ThBi2 [P4/nmm], under 1 GPa pressure by r2SCAN+SOC (remark: doubtful) => average DOS within approximately ±0.2 eV of the Fermi level 0.401 states/eV per atom
Ba2Bi2Se5 [P-3m1] by DFT-LDA => average electron effective mass 0.20 m0
Ti3V3GeSi2 [P-6] by SevenNet-0 (machine-learned potential) => elastic stiffness c44 63.45 GPa
Co3Ni2Si10 [R-3m], [1-100] axis strained uniaxially by -3% by PET-OMat-S (machine-learned potential) => strain energy per atom 6.236 meV/atom, uniaxial stress σ (positive in tension) -5.148 GPa
Pb2SbVO6 [Amm2], +1% uniaxial strain along [010] by GGA-PBEsol => computed energy band gap 0.00 eV
4H-C by GGA-PBE => harmonic mean of the directional hole effective masses 0.481 m0 [lab value: C (diamond, Fd-3m): hole mass = 1.1 m_e (single crystal, 1e+16 carriers per cm³, 300 K, type IIb, p-type, optical)]
BiSbSe2 [P3m1] by PBE+D3(BJ) => mass per unit volume 7.130 g/cm^3, nearest-neighbor distance averaged over all atoms 2.886 angstrom, a-axis lattice constant 4.097 angstrom, c-axis lattice parameter 23.48 angstrom, mean first-shell distance ⟨R⟩ for the Se site 2.945 angstrom
SrAl2ZrO6 [R32] by GGA-PBEsol => cell volume per atom 10.2 Å³/atom
GePb2C2 [R3m], under 1.5 GPa pressure by rVV10 => ΔV/V -2.937 %
Zn2Al2O5 [P63/mmc], biaxial ε_∥ = -3%, (10-10) plane by GGA-PBEsol => cell volume per atom 10.0 Å³/atom
CrN [I4/mmm] by revPBE => average DOS within approximately ±0.4 eV of the Fermi level 0.462 states/eV per atom, largest on-site spin moment 2.431 Bohr magnetons [lab value: CrN (NaCl type): ordered moment = 2.4 μB (for Cr, low temperature, neutron diffraction)]
berlinite (AlPO4) [P3121], -0.8% biaxial strain in the (0001) plane by GGA-PBEsol => strain energy per atom 0.603 meV/atom, mean biaxial stress (tension positive) -0.513 GPa
TiFe2Co [Amm2] by GGA-PBE => cell volume per atom 12.3 Å³/atom
ordered Hf0.2Ti0.8N [I4/m], [100] axis strained uniaxially by -2.4% by PET-OMat-S (machine-learned potential) => cell volume per atom 10.0 Å³/atom
Li2AuSb [F-43m] by MACE-MPA-0 (machine-learned potential) => cell volume per atom 18.0 Å³/atom [lab value: volume = 16.71 Å³/atom (diffraction)]
MnFeNi6 [P4/mmm], [001] axis strained uniaxially by +3.6% by GGA-PBE => total magnetic moment per atom 1.23 μ_B/atom